Within PET-OMat-S (machine-learned potential), AlCeSi (#109) is found to have a cell volume per atom of 21.4 Å³ per atom.

Within PBE+D3, an atomically thin sheet of BiSbSTe2 (#12) (layer count 2) is found to have an electron affinity (EA) of 3.79 eV.

Within PBE, the (110) anatase-type zirconium(IV) oxide surface (film thickness 7.1 Å) (remark: doubtful: it includes the strain energy of another functional's geometry) is found to have a surface energy per unit area of 1.54 J/m2. Measurements on ZrO2 (amorphous) find a mean surface energy of 0.5 J/m² (surface in air, drop solution calorimetry).

The (110) surface of zinc-blende AlP (F-43m) (3.9 Å film) was studied in HSE06@PBE, where its calculated smallest valence-to-conduction band gap at the same k-point equals 3.229 eV. When bulk AlP (F-43m) is measured, the smallest direct gap is 3.62 eV (experimental value from Madelung's handbook).

An atomically thin sheet of ordered Cd0.5Hg0.5Br2 (#12) (1L nanosheet) was studied in PBEsol+D3(BJ), where its electron affinity (EA) equals 4.95 eV.

Within PET-OMat-S (machine-learned potential), the point defect Al_Si (site 1 of 2) in ordered Ge0.25Si0.75O2 (#10) (1 out of 12) is found to have a substitution energy of 0.40 eV.

Within PBE+D3(BJ), the point defect Cl_S (site 1 of 3) in ordered La2S1.5Se1.5 (#26) (8.33% Cl substitution) is found to have a cell parameter a of 4.146 Å, a unit-cell parameter b of 11.01 Å, a c-axis length of 11.34 Å, an average bond length at the dopant site (5 nearest neighbors) of 3.020 Å and a per-atom volume change ΔV/V_0 of -0.146 %.

The point defect P_O (site 2 of 10) in MgGe2O5 (#7) (1 out of 20) was studied in PBE, where its average bond length at the dopant site (3 nearest neighbors) equals 2.410 Å and its per-atom volume change ΔV/V_0 equals 1.692 %.

BaSrF4 (R-3m) was studied in PBE, where its calculated band gap equals 6.51 eV.

Within PBEsol, the (010) ordered W0.75Mo0.25 surface (#65) (film thickness 6.7 Å) (remark: doubtful) is found to have a density of states within about 0.2 eV of the Fermi energy of 0.897 states/eV per atom.

The (100) surface plane of Ta2O5 (ditantalum pentoxide) (#59) (film thickness 9.7 Å) was studied in SevenNet-l3i5 (machine-learned potential), where its surface energy per unit area equals 0.75 J/m2.

the (11-20) ordered AlP0.5As0.5 surface (#160) (film thickness 6.0 Å) was studied in r2SCAN, where its ionization potential equals 5.67 eV.